We ran GGA-PBE on the Au-Zn compound AuZn$_3$ in Pm-3m and found that its volume is 15.5 Å³ per atom. When AuZn3 (Pm-3n) is measured, the volume is 15.43 Å³/atom (diffraction). When C in Fd-3m (+4.5% uniaxial strain along [001], other dimensions held) is calculated with GGA-PBEsol, the energy difference ΔE with respect to the unstrained lattice is 36.06 meV/atom and the axial stress under uniaxial loading (tensile positive) is 45.33 GPa. When InAlSe$_3$ (indium aluminum selenide) in P6$_3$/mmc (pressurized to 6 GPa) is calculated with GGA-PBE, the lattice parameter a is 4.097 Å, the unit-cell edge length c is 15.85 Å, the density is 5.459 g/cm3, the average nearest-neighbor distance ⟨d$_{NN}$⟩ is 2.513 Å and the d$_{avg}$ (Se site to first-shell neighbours) is 2.434 Å. We ran PET-OMat-S (machine-learned potential) on BaMnSb$_2$ (barium manganese antimonide) in I4/mmm ((001) biaxial strain, ε = -0.5%) and found that its energy difference ΔE with respect to the unstrained lattice is 0.213 meV/atom and its average of the two in-plane principal stresses (tension taken as positive) is -0.213 GPa. We ran GGA-PBE on ordered CuIn$_{0.5}$Ga$_{0.5}$Se$_2$ in I-4 and found that its volume is 24.0 Å³ per atom. When B$_6$N$_3$AsP$_2$ in Cm ((001) biaxial strain, ε = +1%) is calculated with MACE-MPA-0 (machine-learned potential), the energy difference ΔE with respect to the unstrained lattice is 2.402 meV/atom and the average of the two in-plane principal stresses (tension taken as positive) is 4.160 GPa. We ran GGA-PBE on the Pd-Co-Ni compound Pd$_5$Co$_3$Ni$_2$ in Cmmm (constrained to the Fe$_5$Co$_3$Ni$_2$ lattice) and found that its net magnetization is 0.83 Bohr magnetons per atom. We ran LDA on HfWS$_2$Te$_2$ in P-6m2 (+1% equibiaxial strain in (0001), other strain components zero) and found that its electronic density of states near the Fermi level (within about 0.2 eV) is 0.405 states/eV per atom. When BaPbSn$_2$O$_6$ (barium lead tin oxide) in Cm is calculated with GGA-PBEsol (remark: doubtful: it relaxed to a cell whose proportions differ from the given one's by over 8%), the formation energy from the elements is -1.87 eV per atom. When bismuth antimonide in Fm-3m is calculated with rSCAN, the formation energy from the elements is 0.06 eV per atom. When MgNiFe4O8 in R3m (at 3 GPa) is calculated with GGA-PBE, the electronic density of states near the Fermi level (within about 0.4 eV) is 0.470 states/eV per atom, the spin polarisation of the electronic states near the Fermi level is -10.70 % and the highest spin magnetic moment among all atomic sites is 3.824 μ_B. We ran WC on cubic perovskite NbCaO$_3$ and found that its electronic density of states near the Fermi level (within about 0.2 eV) is 0.233 states/eV per atom. When ordered W$_{0.25}$Mo$_{0.75}$S$_{1.5}$Te$_{0.5}$ in Imm2 ((010) biaxial strain, ε = +1.5%) is calculated with r²SCAN+D3(BJ), the lattice parameter a is 3.299 Å, the cell length b is 26.23 Å, the unit-cell edge length c is 5.681 Å, the density is 6.209 g/cm3, the average nearest-neighbor distance ⟨d$_{NN}$⟩ is 2.462 Å and the shortest Te nearest-neighbour distance is 2.704 Å. When ZrTa$_3$Si$_8$ (zirconium tantalum silicide) in Cm is calculated with SevenNet-l3i5 (machine-learned potential), the formation energy from the elements is -0.47 eV per atom. When ordered Ca$_{0.5}$Sr$_{0.5}$F$_2$ in P4/nmm is calculated with PBE+D3(BJ), the density is 3.476 g/cm3, the average nearest-neighbor distance ⟨d$_{NN}$⟩ is 2.276 Å, the lattice parameter a is 4.569 Å, the unit-cell edge length c is 9.323 Å and the average of the 5 shortest interatomic distances from the Sr site is 2.322 Å. We ran MACE-MPA-0 (machine-learned potential) on V$_2$HfSi (vanadium hafnium silicide) in Fm-3m (uniaxial [001] strain of +3%) and found that its volume is 15.0 Å³ per atom. We ran GGA-PBE on Al2PSb in R3m (at 0.5 GPa) and found that its lattice parameter a is 4.128 Å, its unit-cell edge length c is 20.34 Å, its density is 3.430 g/cm3, its average nearest-neighbor distance ⟨d$_{NN}$⟩ is 2.462 Å, its shortest Sb nearest-neighbour distance is 2.601 Å and its maximum first-shell bond length around antimony is 2.670 Å. We ran PET-OMAD-S+D3(BJ) (machine-learned potential) on AlIn$_5$P$_2$As$_4$ in Cm and found that its θ$_D$ from the mean sound velocity is 259.5 K. We ran GGA-PBEsol on the Sr-Pb compound SrPb$_3$ in Pm-3m ((111) biaxial strain, ε = +1%) and found that its volume is 30.5 Å³ per atom. Measurements on unstrained SrPb3 (P4/mmm) find a volume of 30.84 Å³/atom (diffraction). We ran GGA-PBE on CuGaO2 in P3m1 and found that its volume is 12.6 Å³ per atom. In the lab, CuGaO2 (R-3m) shows a volume of 11.32 Å³/atom (diffraction). When CuZnO$_2$ (copper zinc oxide) in P3m1 is calculated with GGA-PBE, the electronic density of states near the Fermi level (within about 0.4 eV) is 0.615 states/eV per atom, the spin polarisation of the electronic states near the Fermi level is -12.92 % and the highest spin magnetic moment among all atomic sites is 0.234 μ_B. We ran EAM (force field) on the Fe-Co-Pt compound FeCoPt in P3m1 and found that its G$_H$ is 48.37 GPa, its Hill Young's modulus E$_H$ is 133.0 GPa, its single-crystal elastic constant C11 is 282.4 GPa, its single-crystal elastic constant C12 is 152.0 GPa, its single-crystal elastic constant C13 is 114.2 GPa and its single-crystal elastic constant C33 is 269.1 GPa. When La2TiGaO6 in P4/mmm is calculated with MACE-MPA-0 (machine-learned potential), the volume is 12.2 Å³ per atom. We ran MACE-MPA-0 (machine-learned potential) on Cs$_2$MgF$_4$ (cesium magnesium fluoride) in I4/mmm (pressurized to 2 GPa) and found that its volume is 18.2 Å³ per atom. We ran GGA-PBE on the Pd-Ni compound PdNi in R-3m (uniaxial [11-20] strain of -1%) and found that its average lateral strain is 0.316 %. We ran GGA-PBEsol on alpha-Ga2O3 in R-3c (+1.5% biaxial strain in the (0001) plane) and found that its strain perpendicular to the (0001) plane is -1.127 %. We ran LDA on alpha-silicon nitride (uniaxial [0001] strain of -2.4%) and found that its average electron effective mass is 0.68 m_0. Experiment gives Si3N4 (amorphous) an electron mass of 0.5 m_e (film, approximate value). We ran PBE+U on LiTbMn$_6$O$_8$ (lithium terbium manganese oxide) in R3 and found that its lattice parameter a is 9.069 Å and its unit-cell edge length c is 8.316 Å. When BFO in R3c (+1.5% equibiaxial strain in (0001), other strain components zero) is calculated with MACE-MPA-0 (machine-learned potential) (remark: not the ground state), the energy difference ΔE with respect to the unstrained lattice is 5.632 meV/atom and the average of the two in-plane principal stresses (tension taken as positive) is 4.411 GPa. When TaVO$_5$ (tantalum vanadium oxide) in P2$_1$/m (+3% equibiaxial strain in (010), other strain components zero) is calculated with r²SCAN (remark: doubtful), the average electron effective mass is 4.05 m_0. We ran PBE+D3(BJ) on ZrMoS4 in P-6m2 and found that its volume is 19.3 Å³ per atom. When Hf$_3$InN$_4$ (hafnium indium nitride) in Pm-3m is calculated with GGA-PBE, the bulk modulus is 222 GPa.